Simulation summary

## Pb₂TiSnO₆ (space group R3m, rhombohedral)
DFT-HSE06 results
calculated E_g: 4.05 eV

## (112̄0)-oriented Ti₂NBr surface (space group P6̄m2, hexagonal), slab thickness = 9.3 Å
RPBE results
workfunction: 3.63 eV

## hexagonal diamond silicon (space group P6₃/mmc, hexagonal)
PET-OMAD-S (machine-learned potential) results
volume per atom: 20.0 Å³/atom
measured: Si (Fd-3m): volume 20.02 Å³/atom (diffraction)

## (100)-oriented Ti₂CSi surface (space group Pmn2₁, orthorhombic), slab thickness = 4.5 Å
DFT-PBE results
surface energy σ: 2.29 J m⁻²

## rock-salt NaCl (space group Fm-3m), (110) surface, 4.0 Å film
DFT-PBE results
electron affinity: 2.05 eV
measured: NaCl (Fm-3m): electron affinity 0.5 eV (single crystal, from Ag vacuum threshold minus Ag contact barrier, internal photoemission threshold)

## (110)-oriented WMo₂ surface (space group I4/mmm, tetragonal), slab thickness = 4.4 Å
EAM (force field) results
surface energy σ: 2.31 J m⁻²

## SiGeO₄ (space group Cmmm, orthorhombic), neutral point defect Si_{Ge}, 24-atom cell, chemical potentials of the pure elements
SevenNet-0 (machine-learned potential) results
formation enthalpy: -2.83 eV

## AgCdAsS₃ (space group Cc, monoclinic)
optB88-vdW results
average electron effective mass: 0.39 m_0

## Pb₂ZrTiO₆ (PZT 50/50) (space group P4mm, tetragonal), point defect F_{O} (next to 1 Zr), 1 out of 24
DFT-PBEsol results
remark: doubtful
total spin moment m_s of the cell: 0.006 Bohr magnetons
highest spin moment of any atom: 0.012 Bohr magnetons

## EuS (europium monosulfide) (space group Fm3̄m, cubic), (110) facet, slab thickness = 6.1 Å
DFT-r2SCAN results
remark: doubtful
workfunction: 2.55 eV
measured: EuS (cubic, Fm-3m): work function 3.3 eV

## BiSbS₃ (space group C2/m, monoclinic)
r2SCAN+D3(BJ) results
remark: doubtful: it includes the strain energy of another functional's geometry
heat of formation: -0.40 eV per atom

## zinc-blende AlP (space group F-43m), neutral Al vacancy, 54-atom cell
B3LYP results
remark: doubtful: the step to a band edge, which was taken from another method's bands, may not hold here
calculated largest energy gap near the Fermi level: 1.430 eV
calculated E_gap (HOMO-LUMO): 1.430 eV
measured: undoped AlP (F-43m): band gap 2.45 eV (300 K)

## SnSiGe₂O₈ (space group P1̄, triclinic)
SevenNet-0 (machine-learned potential) results
polycrystalline shear modulus in the Voigt-Reuss-Hill approximation: 118.2 GPa
VRH-averaged elastic modulus E: 299.1 GPa
max. Γ phonon freq. (computed cell): 801.7 1/cm
excess enthalpy over a mechanical mixture of P21/c SnGeO₄ and P21/c SiGeO₄: 33.21 meV atom⁻¹
VRH Poisson's ratio: 0.266
polycrystalline longitudinal sound velocity: 7.967 km s⁻¹

## ScInN2 (space group R-3m), Ge substituting for N, under +1.2% of biaxial strain in the (0001) plane ({111} on the underlying cubic axes), 1 in 14
DFT (LDA) results
remark: doubtful
total spin moment m_s of the cell: 0.008 Bohr magnetons
highest spin moment of any atom: 0.001 Bohr magnetons

## YNbO₄ (yttrium niobate) (space group P2₁, monoclinic), (100) facet, slab thickness = 5.2 Å
DFT-r2SCAN results
electron affinity: 3.96 eV

## CuO (space group P42/mmc), (101) surface, 7.6 Å film
PBE+D3(BJ) results
remark: doubtful: it includes the strain energy of another functional's geometry
surface energy σ: 1.28 J m⁻²

## Sr₂ZrTiO₆ (space group Fm3̄m, cubic)
SevenNet-l3i5 (machine-learned potential) results
remark: doubtful: the cell and its end members may not have kept one structure
excess enthalpy over a mechanical mixture of Pm3̄m SrTiO₃ and Pm3̄m SrZrO₃: 0.138 meV atom⁻¹

## (110)-oriented pyrite-type iridium dioxide surface, slab thickness = 3.4 Å
DFT-PBEsol results
density of states within about 0.2 eV of the Fermi energy: 0.320 states/eV per atom

## AgCuI₂ (space group P2₁/m, monoclinic), 2D slab, 1L nanosheet
PET-OMat-S+D3(BJ) (machine-learned potential) results
cleavage energy: 0.36 J m⁻²

## ScHfCo₂In (space group Cmmm, orthorhombic)
MACE-MPA-0 (machine-learned potential) results
volume per atom: 16.7 Å³/atom

## Ta2Nb2As3P (space group P1)
LAK results
remark: doubtful: it includes the strain energy of another functional's geometry
excess enthalpy over a mechanical mixture of C2 Nb₄As₃P and C2 Ta₄As₃P: -2.196 meV atom⁻¹

## WP (tungsten phosphide), slab model of the (100) surface, ~8 Å thick, outermost P replaced by Bi
DFT-PBEsol results
density of states within about 0.2 eV of the Fermi energy: 0.531 states/eV per atom

## (110)-oriented cubic gallium(III) phosphide surface, slab thickness = 15.6 Å
DFT-PBE results
calculated E_g: 1.17 eV
measured: bulk GaP (zinc-blende, F-43m): band gap 2.3 eV (indirect)

## BiF5 (space group I4/m), Mo substituting for Bi, 1 in 4
DFT-PBE results
calculated largest energy gap near the Fermi level: 1.140 eV
calculated E_gap (HOMO-LUMO): 0.000 eV

## SnO2 (space group P3121), (0001) surface, 10.4 Å film
DFT-PBEsol results
IP: 7.38 eV
measured: SnO2 (rutile, P42/mnm): ionisation energy 8.5 eV

## W₁₂TaMo (space group P1̄, triclinic)
DFT-PBEsol results
polycrystalline longitudinal sound velocity: 5.235 km s⁻¹
S-wave velocity of the polycrystalline material: 2.822 km s⁻¹
θ_D^el: 374.0 K

## Mg6CdZnO8 (space group P4/mmm), neutral O vacancy (next to 2 Cd and 4 Mg), 32-atom cell, from the pure elements
DFT-PBEsol results
formation enthalpy: 3.89 eV

## NbMoSe₃Te (space group P3m1, trigonal), neutral point defect Mo_{Nb}, 24-atom simulation cell
rev-vdW-DF2 results
density of states within about 0.4 eV of the Fermi energy: 0.408 states/eV per atom

## Ge₃C (space group P3m1, trigonal), point defect Si_{Ge} (site 6 of 6), 1 out of 24
DFT-r2SCAN results
remark: doubtful
density of states within about 0.4 eV of the Fermi energy: 0.141 states/eV per atom

## VCrP₂Se₈ (space group C2, monoclinic), 2D slab, 1L nanosheet
DFT (LDA) results
density of states within about 0.2 eV of the Fermi energy: 0.519 states/eV per atom
spin polarization near the Fermi level: 74.65 %
highest spin moment of any atom: 3.035 Bohr magnetons

## zirconium nickel tin half-Heusler
DFT-PBEsol results
a-axis length: 6.070 Å
density: 7.978 g cm⁻³
mean NN distance: 2.628 Å
closest atom–atom distance: 2.628 Å
measured: a = 6.109 Å (neutron powder diffraction), density 7.81 g/cm³ (MgAgAs type, X-ray density, X-ray powder diffraction)

## (001)-oriented high-pressure cubic palladium(II) fluoride surface, slab thickness = 7.9 Å
DFT-r2SCAN results
remark: doubtful: it includes the strain energy of another functional's geometry
surface energy σ: -0.29 J m⁻²